Calculated properties

With r2SCAN, we obtain for Nb3Ta4 in No. 166 a V/N of 18 Å^3/atom.
Calculations on MgZr4SnC2 in P-6m2 with r2SCAN yield an electric field gradient Vzz at C of 0.13 ×10²¹ V/m² and an EFG asymmetry parameter η at the C site of 0.00.
Calculations on MgRhSr in No. 129 with r2SCAN yield a hyperbolic window width of 0.00 eV and an avg. Im ε_inter for λ from 800 to 2500 nm of 30.
With r2SCAN, we obtain for PrNiGe2 in Cmcm a formation energy per atom of -0.8 eV/atom.
With r2SCAN, we obtain for Ca6Pd2Si in No. 189 a free-carrier plasma energy without interband screening of 2.72 eV, an unscreened plasma energy (minimum over polarisation directions) of 2.43 eV, a lowest volume plasmon energy Ep of 9.24 eV, a −ε1/ε2 at 633 nm of 0.22, an opaque-surface solar absorptance α_sol of 50 % and a visible transmittance T_vis at a film thickness of 10 nm of 42 %.
Calculations on GdRhSi in No. 62 with r2SCAN yield a Fermi-level density of states of 0.46 per eV per atom.
In the lab, Cl5CoCs3 (I4/mcm) shows a volume of 32.97 Å³/atom (diffraction). Calculations on Cl5CoCs3 in No. 140 with r2SCAN+U+rVV10 yield a V/N of 33 Å^3/atom.
With r2SCAN, we obtain for CuInLu in No. 189 an In 5s electron count per atom (filled states) of 1.1, an occupied In 5s band centre relative to EF of -6.08 eV, an In 5p electron count per atom (filled states) of 2.5 and an occupied In 5p band centre relative to EF of -2.74 eV.
Calculations on BiGdO8Sr4 in No. 10 with r2SCAN yield an electron effective mass for density of states calculations of 0.59 m_e, a CB effective density of states at room temperature of 1.1e+19 cm⁻³, an energy separation to the next conduction band of the same spin of 1.31 eV, an effective hole mass of 3.5 m_e, a density of states effective mass of holes of 8.9 m_e and an effective density of states in the valence band at room temperature of 6.7e+20 cm⁻³.
Calculations on In3MgSc5 in No. 193 with r2SCAN yield an electric field gradient Vzz at Mg of -0.51 ×10²¹ V/m², an EFG asymmetry parameter η at the Mg site of 0.14, a magnitude of the Mg quadrupole coupling constant of 2.47 MHz, a Mg NQR frequency ν_NQR (highest line) of 0.737 MHz, an electric field gradient Vzz at In of -6.33 ×10²¹ V/m² and an EFG asymmetry parameter η at the In site of 0.51.
With r2SCAN, we obtain for FeMg2Y2 in No. 139 a logarithmic volume derivative of the magnetic moment of 0.61 and a bulk modulus of elasticity of 48.6 GPa.
With r2SCAN, we obtain for GeNb6Pt in No. 200 a Ge 4p electron count per atom (filled states) of 2.9 and an occupied Ge 4p band centre relative to EF of -3.69 eV.
Calculations on CuNiPt2 in No. 166 with r2SCAN yield a magnetic moment on the nickel atom of 1.04 μ_B, a magnetic moment on the platinum atom of 0.16 μ_B and a magnetic moment on the copper atom of 0.03 μ_B.
With r2SCAN+rVV10 shifted to the HSE06 gap, we obtain for C13H11NO3S in P-1 a refractive index at 589 nm at 26° to the c axis of 1.72, an index of refraction at 589 nm along a principal axis tilted 44° from a of 1.83 and a refractive index for 589 nm light polarised at an angle of 29° to the b-axis of 1.97.
With r2SCAN, we obtain for SbSc6Se3 in No. 11 a formation energy per atom of -1.3 eV/atom.
With r2SCAN, we obtain for CoGaMn2N in No. 12 a Mn 3d electron count per atom (filled states) of 5.6, an occupied Mn 3d band centre relative to EF of -2.91 eV, a Co 3d electron count per atom (filled states) of 7.8, an occupied Co 3d band centre relative to EF of -2.10 eV, a Ga 4s electron count per atom (filled states) of 1.4 and an occupied Ga 4s band centre relative to EF of -7.35 eV.